First-principles data

formula	space group	case	theory	remark	result	experimental value
InAlN2	Pm	-	PBEsol	doubtful	electron band mass 0.33 m_0	-
Ba2PbGeF12	C2/m	-	PBEsol	-	a-axis length 6.514 Å; length of lattice vector b 7.465 Å; unit cell dimension c 9.955 Å; crystallographic density D_x 5.491 g cm⁻³; average nearest-neighbor distance 2.049 Å; lattice angle β of the conventional cell 102.1 degrees	-
tetragonal Al2AsP	P-4m2	-	PBE0	-	calculated min. direct gap 2.878 eV	-
trigonal TiGeSi2O8	P3m1	-	LDA	-	volume 19.4 Å³ per atom	-
trigonal RuCoNiSi6 (ruthenium cobalt nickel silicide)	P3m1	-	LDA	-	volume 13.1 Å³ per atom	-
hexagonal Ni2SeS	P-6m2	-	MACE-MPA-0 (machine-learned potential)	-	E_form -0.24 eV/atom	-
tetragonal CuCd2GaS4 (copper cadmium gallium sulfide)	I-42m	under biaxial strain of -3.6% in the (100) plane	HSE06	-	calculated electronic band gap 1.85 eV	-
SnSiGeO6	P2	-	LDA	-	calculated min. direct gap 2.945 eV	-
trigonal tin monocarbide (SnC)	P3m1	-	PW91	-	DOS near E_F (about ±0.2 eV) 0.106 states/eV per atom	-
Sr2SCl2	Ibam	-	PBE	-	crystallographic density D_x 2.722 g cm⁻³; average nearest-neighbor distance 2.884 Å; a-axis length 7.730 Å; length of lattice vector b 10.88 Å; unit cell dimension c 8.068 Å; average distance from the Cl site to its 3 nearest neighbors 2.965 Å	-
graphite (carbon)	P63/mmc	-	r2SCAN+rVV10	without LO-TO splitting	maximum zone-center phonon frequency (no LO-TO splitting) 1602 cm^-1	highest zone-centre phonon 1588 cm⁻¹ (hexagonal graphite, 298 K, E1u mode, infrared-active, infrared reflectance)
δ-molybdenum mononitride	P63mc	-	optB88-vdW	-	DOS near E_F (about ±0.4 eV) 0.399 states/eV per atom	-
alpha-trisilicon tetranitride	-	under biaxial strain of -1.5% in the (11-20) plane, other dimensions fixed	GFN1-xTB (tight binding)	doubtful	direction-averaged hole mass m_h (harmonic mean) 2.381 m_0	-
cubic CsRbHfCl6 (cesium rubidium hafnium chloride)	F-43m	-	r2SCAN	doubtful: it includes the strain energy of another functional's geometry	E_form -2.31 eV/atom	-
monoclinic Pb5Se2Te3	C2/m	under biaxial strain of +0.5% in the (001) plane	PBEsol	doubtful	electron band mass 0.12 m_0	-
Pb4GeSn3	P2	+1% uniaxial strain along [001]	PET-OMat-S (machine-learned potential)	-	E_strained − E_unstrained 0.226 meV atom⁻¹; uniaxial stress σ (positive in tension) 0.197 GPa	-
diamond-cubic germanium	-	-	TPSS	without LO-TO splitting	maximum zone-center phonon frequency (no LO-TO splitting) 281 cm^-1	highest zone-centre phonon 301 cm⁻¹ (Raman spectroscopy)
gallium monosulfide (GaS)	-	nanosheet	PBE	-	lowest Γ-point phonon frequency excluding acoustic modes (imaginary reported as negative) 69.11 cm^-1	-
hexagonal Na6CTe	P-6m2	-	PBE	-	volume 25.9 Å³ per atom	-
hexagonal elemental erbium (Er)	P63/mmc	-	PBEsol	not the ground state	volume 30.7 Å³ per atom	volume 30.64 Å³/atom (diffraction)
tetragonal intermetallic Zr2PtCu	P4/mmm	-	EAM (force field)	-	volume 18.0 Å³ per atom	-
cubic perovskite strontium titanium trioxide	-	-	r2SCAN0	-	calculated electronic band gap 4.32 eV	band gap 3.2 eV (powder, photoelectrochemical photocurrent spectrum)
rhombohedral InAlO3 (indium aluminum oxide)	R3c	under biaxial strain of +0.5% in the (0001) plane	PBE0@PBE	-	calculated min. direct gap 4.478 eV	-
orthorhombic intermetallic EuNi2Ga3	Cmcm	-	PBE+U	-	volume 17.1 Å³ per atom	-
tetragonal Mn6SnGeC2	P4/mmm	-	PET-OMat-S (machine-learned potential)	-	volume 11.4 Å³ per atom	-
AlB5As6	P-62m	-	PBE+D3(BJ)	-	volume 18.7 Å³ per atom	-
MoWS4	Cm	-	optB88-vdW	-	E_form -1.10 eV/atom	-
W2MoS4Se2	-	nanosheet	PW91	doubtful	ionization potential 5.97 eV	-
orthorhombic dicalcium ruthenate (Ca2RuO4)	Cmce	-	LDA	-	DOS near E_F (about ±0.4 eV) 0.462 states/eV per atom; spin polarisation of the electronic states near the Fermi level -6.23 %; largest local spin magnetic moment μ_spin 0.653 Bohr magnetons	Ca2RuO4 (S-Pbca (insulating)): ordered moment 1.3 μB (for Ru, neutron powder diffraction)
rhombohedral ScSbSe2Te	R3m	-	LDA	-	volume 25.5 Å³ per atom	-
MnZnTe2	P-4m2	-	PBEsol	not the ground state	crystallographic density D_x 5.393 g cm⁻³; average nearest-neighbor distance 2.647 Å; a-axis length 4.330 Å; unit cell dimension c 6.167 Å; shortest interatomic distance involving Zn 2.636 Å	-
monoclinic Y3In2Al3N8 (yttrium indium aluminum nitride)	Cm	under biaxial strain of -0.8% in the (001) plane	PBEsol	doubtful	direction-averaged hole mass m_h (harmonic mean) 0.749 m_0	-